DFT results

We ran optB86b-vdW on chalcopyrite CdSiAs2 [I-42d] and found that its calculated band gap is 0.50 eV. Measurements on CdSiAs2 (I-42d) find a band gap of 1.6 eV. We ran r2SCAN, corrected for spin-orbit coupling on NiDySb [F-43m] (remark: 4f levels left out) and found that its calculated band gap is 0.40 eV. When it is measured, the band gap is 0.13 eV (quoted experiment). When calcite (CaCO3) is calculated with r2SCANh, the calculated band gap is 6.84 eV. We ran BLYP on CrF3 [R-3c] and found that its calculated band gap is 1.75 eV. When Zn3As2 [P42/nmc] (r2SCAN-optimized structure) is calculated with CAM-B3LYP, the calculated band gap is 2.76 eV. In experiments on Zn3As2 (tetragonal), the band gap is 0.93 eV (300 K). We ran revPBE+D3 on rock-salt KCl [Fm-3m] and found that its calculated band gap is 5.45 eV. Experiment gives it a band gap of 8.5 eV (NaCl structure, approximate value). When rock-salt PbTe [Fm-3m] (on the r2SCAN+rVV10 structure) is calculated with G₀W₀@r2SCAN, the calculated band gap is 1.25 eV. Experimentally, it has a band gap of 0.31 eV (cubic, 298 K). When Ta2Rb3AsS11 [Cc] (structure relaxed with r2SCAN+rVV10) is calculated with r2SCAN0, the calculated band gap is 3.65 eV. When it is measured, the optical gap is 2.21 eV (powder, electronic absorption spectroscopy). We ran HSE06 on AlCaSiN3 [Cc] and found that its calculated band gap is 4.74 eV. When AlCaSiN3 (orthorhombic, Cmc21) is measured, the band gap is 4.91 eV. We ran RPBE on α-BeCl2 [Ibam] (remark: it relaxed far from the starting structure) and found that its calculated band gap is 6.17 eV. We ran HSE06+D3 on beta-NaBH4 [P42/nmc] and found that its calculated band gap is 7.58 eV. When zinc-blende CuCl (r2SCAN-optimized structure) is calculated with HLE17, the calculated band gap is 2.20 eV. In the lab, it shows a band gap of 3.4 eV (direct). We ran G₀W₀@r2SCAN on Li2Mo2O11Se2 [Pmn21] (r2SCAN-optimized structure) and found that its calculated band gap is 4.67 eV. We ran G₀W₀@r2SCAN, plus r2SCAN's shift by spin-orbit coupling on ZnAs [Pbca] (on the r2SCAN structure) and found that its calculated band gap is 0.88 eV. When it is measured, the band gap is 0.9 eV (diffuse reflectance). When claudetite I (As2O3) (structure relaxed with r2SCAN+rVV10) is calculated with G₀W₀@PBE, the calculated band gap is 5.72 eV. In the lab, As2O3 (P21/c) shows a band gap of 4.0 eV (monoclinic). When VOCl [Pmmn] is calculated with LAK, the calculated band gap is 1.18 eV. In experiments on it, the band gap is 2.0 eV.